Simulation summary

When LuAuSn (F-43m) is measured, the volume is 23.58 Å³/atom (diffraction). We ran PBEsol+SOC on half-Heusler LuAuSn and found that its V/N is 23.4 Å³/atom.
When rhombohedral SnGe9 in R3m, rhombohedral (-3.6% [1-100] uniaxial strain) is calculated with PBEsol (remark: doubtful: the k-mesh, or the interpolation on it, may be too coarse), the density of electronic states g(E) within roughly 0.2 eV on either side of the Fermi level is 0.060 states/eV per atom.
When orthorhombic PbBr2 (plumbous bromide) in Cmce, orthorhombic (+1% isotropic strain within the (001) plane) is calculated with rev-vdW-DF2, the longest Br–X distance (X = first-shell neighbor) is 3.066 Å.
Measurements on CdS (P63mc) find a bulk modulus of 62.7 GPa (wurtzite). We ran PET-OMAD-S (machine-learned potential) on hexagonal cadmium monosulfide and found that its bulk modulus K is 60 GPa.
When monoclinic TiTa2NbC4 in C2/m, monoclinic (+1% [100] uniaxial strain) is calculated with r2SCAN, the density of electronic states g(E) within roughly 0.2 eV on either side of the Fermi level is 0.311 states/eV per atom, the elastic strain energy is 1.693 meV/atom and the tension-positive uniaxial stress is 4.927 GPa.
Measurements on Sn (Fd-3m) find a volume of 34.19 Å³/atom (diffraction). We ran PBE+SOC on α-Sn in Fd-3m and found that its V/N is 37.4 Å³/atom.
We ran PET-MAD-S 1.6 (machine-learned potential) on tetragonal Sc2YN3 in I4/mmm, tetragonal and found that its elastic stiffness c44 is 144.7 GPa, its polycrystalline Poisson's ratio ν (Hill average) is 0.168, its aggregate compressional wave velocity VP is 8.572 km s⁻¹, its transverse acoustic velocity vT in polycrystalline form is 5.417 km s⁻¹ and its θD from elastic constants is 763.8 K.
When rhombohedral Ge7Si3 in R3m, rhombohedral (+3% (0001) biaxial strain, out-of-plane dimension fixed) is calculated with GFN1-xTB (tight binding), the elastic strain energy is 20.86 meV/atom and the average in-plane stress (tensile positive) is 4.257 GPa.
We ran PBE on orthorhombic Hf3VCN3 in Amm2, orthorhombic (ferromagnetic (100) sheets with alternating magnetization) and found that its V/N is 11.2 Å³/atom.
We ran MACE-MPA-0+D3(BJ) (machine-learned potential) on orthorhombic La4N2Te3 in Pnnm, orthorhombic and found that its bulk modulus K is 49 GPa.
When NiPS3 (C2/m) is measured, a = 5.81 Å (on the paper's own axes). We ran PBE+D3(BJ) on monoclinic NiPS3 (nickel hexathiohypodiphosphate) in C2/m, monoclinic (+1% isotropic strain within the (001) plane) and found that its lattice parameter a is 5.806 Å, its b-axis lattice constant is 10.06 Å, its c-axis length is 6.427 Å, its density ρ is 3.445 g cm⁻³, its average nearest-neighbor distance ⟨dNN⟩ is 2.120 Å and its minimum distance from Ni to its nearest neighbors is 2.417 Å.
When cubic CuCoAl2 in Fm-3m, cubic is calculated with PBEsol (remark: without LO-TO splitting), the maximum zone-center phonon frequency (no LO-TO splitting) is 331 cm⁻¹.
When trigonal Sn2ZnSeTe2 in P3m1, trigonal is calculated with PET-OMat-S (machine-learned potential), the V/N is 29.8 Å³/atom.
We ran r2SCAN on rhombohedral NaMoSO in R3m, rhombohedral (+2% isotropic strain within the (0001) plane) and found that its out-of-plane strain ε⊥ for the (0001) orientation is -1.440 %.
We ran HSE06 on monoclinic CdInS2Cl in P2/m, monoclinic and found that its calculated bandgap energy is 1.77 eV.
When rhombohedral AlBNAs in R3m, rhombohedral is calculated with PET-OMat-S (machine-learned potential), the V/N is 12.7 Å³/atom.